Calculated properties

Formula; Space group; Case; Method; Result; experiment
magnesium indium telluride; I-4; cell parameters taken from CdIn2Te4; DFT-PBEsol; "mean nearest-neighbour distance 2.805 Å; mean Mg-site bond distance (CN = 4) 2.806 Å"; -
HfSeTe; -; nanosheet; DFT-PBE; density of states N(E) averaged over approximately EF ± 0.2 eV 0.154 states/eV per atom; -
beta-trisilicon tetranitride; -; ε_biax = +0.8% in the (0001) plane; GFN1-xTB (tight binding); atomic volume 11.5 A^3/atom; unstrained Si3N4 (P63/m): volume = 10.39 Å³/atom (150 K, diffraction)
TaGeC2; P3m1; P3m1 site ordering, fraction of unlike pairs = 38%; MACE-MPA-0 (machine-learned potential); atomic volume 13.1 A^3/atom; -
Hf2TiVO8; P2; -1.2% uniaxial strain along [010]; MACE-MPA-0 (machine-learned potential); atomic volume 12.9 A^3/atom; -
Zn2SnSiO6; R3; ε_biax = +1% in the (0001) plane; DFT-PBE; me* 0.23 m_0; -
Hf2Mo3N5; I4/mmm; -; DFT (LDA); formation energy from the elements -1.45 eV/atom; -
TaW3; Fm-3m; -; DFT (LDA); formation energy from the elements -0.10 eV/atom; -
AlB3N4; Imm2; at 3 GPa; GFN1-xTB (tight binding); me* 0.74 m_0; -
Janus SnSSe; P3m1; -; MACE-MPA-0+D3(BJ) (machine-learned potential); atomic volume 24.0 A^3/atom; -
Zn2Cr2MnO8; P21/c; -; PBE+U; atomic volume 14.2 A^3/atom; -
AlAs; P63mc; on the lattice of AlP; r2SCAN+D3(BJ); computed minimum direct band gap 2.729 eV; unstrained AlAs (zincblende, F-43m): smallest direct gap = 3.14 eV (300 K, transmission)
TaNbN2; P321; -; SevenNet-l3i5 (machine-learned potential); "polycrystalline shear modulus in the Voigt-Reuss-Hill approximation 121.0 GPa; E_Hill 315.8 GPa; stiffness matrix element C11 387.1 GPa; stiffness matrix element C12 230.4 GPa; stiffness matrix element C13 161.4 GPa; stiffness matrix element C33 557.2 GPa"; -
2H-carborundum; P6_3mc; -; DFT-PBE; computed minimum direct band gap 3.943 eV; SiC (3C, F-43m): smallest direct gap = 6.0 eV (298 K)
SnCdO2; -; nanosheet; DFT-PBE; "a 4.163 Å; mean nearest-neighbour distance 2.232 Å; thickness between the outermost atoms 1.741 Å"; -
tungsten trisulphide; P6/mmm; at a pressure of 1 GPa; GFN1-xTB (tight binding); computed electronic band gap 0.00 eV; -